r2SCAN+D3(BJ) run on fluorine [I4/m, No. 87] (remark: doubtful) finished: volume per atom = 16 Å³ per atom
PBEsol run on Ti-W-Pt-Al compound TiWPtAl3 [Amm2, No. 38], -1% uniaxial strain along [010] finished: min. optical phonon freq. at Γ (imag. as negative) = 111.8 cm-1
rVV10 run on trigonal selenium [P3_121, No. 152], +1.5% uniaxial strain along [1-100] (remark: doubtful: it relaxed to a cell whose proportions differ from the given one's by over 8%) finished: energy relative to the unstrained structure = 0.347 meV atom⁻¹, σ_uniaxial (tensile > 0) = 0.274 GPa
AM05 run on NaGeAs [P6_3mc, No. 186], on the lattice of NaGeP finished: theoretical minimum direct energy gap = 1.363 eV
EV93 run on Al2SnSe (aluminum tin selenide) [I-42d, No. 122], on the lattice of Al2SnTe finished: theoretical energy band gap = 0.6 eV
TM run on CdHg2Zn3S6 [P3m1] finished: theoretical energy band gap = 0.4 eV
PBEsol run on Sc2NiZnSi2 (scandium nickel zinc silicide) [Pmm2, No. 25] (remark: doubtful: it relaxed to a cell whose proportions differ from the given one's by over 8%) finished: bulk modulus K = 114 GPa
HSE06 run on lithium thioindate [R-3m, No. 166] finished: theoretical energy band gap = 2.6 eV; vs experimental value: LiInS2 (orthorhombic wurtzite-type (beta-NaFeO2 type), Pna21): band gap = 3.72 eV (single crystal, 80 K, optical absorption edge)
PBEsol run on AlTi5 [P-6m2], at 10 GPa finished: volume per atom = 15 Å³ per atom
PBE0 run on cristobalite-type germanium dioxide [P4_12_12, No. 92], +2% biaxial strain in the (110) plane finished: theoretical minimum direct energy gap = 6.200 eV; vs experimental value: unstrained GeO2 (rutile, P42/mnm): band gap = 4.6 eV (single crystal, spectroscopic ellipsometry)
r2SCAN run on Ga3Al2N2P3 [I-4m2] finished: min. optical phonon freq. at Γ (imag. as negative) = 89.46 cm-1, average lattice thermal conductivity at 300 K = 27.99 W/m·K, κ_lat ⊥ c at 300 K = 32.32 W/m·K, isotropic average of the lattice thermal conductivity tensor at 300 K in the absence of isotopic disorder = 28.70 W/m·K
PBEsol run on Tl2H2I3Br [Fmm2], -1% biaxial strain in the (001) plane finished: min. optical phonon freq. at Γ (imag. as negative) = 19.76 cm-1
PET-OMAD-S (machine-learned potential) run on Be2Si2Bi3Sb [C2] finished: bulk modulus K = 51 GPa
rev-vdW-DF2 run on ScTl2InCl6 (scandium thallium indium chloride) [R3, No. 146] finished: conduction-band effective mass = 1.33 m0
HSE06 run on ordered Mg0.2Cd0.8O [I4/m, No. 87], -1% biaxial strain in the (100) plane (remark: without LO-TO splitting) finished: ω_max(Γ) = 453 cm-1
PBEsol run on Pd-Au compound Pd3Au [Pmm2, No. 25] finished: E_form = 0.0 eV per atom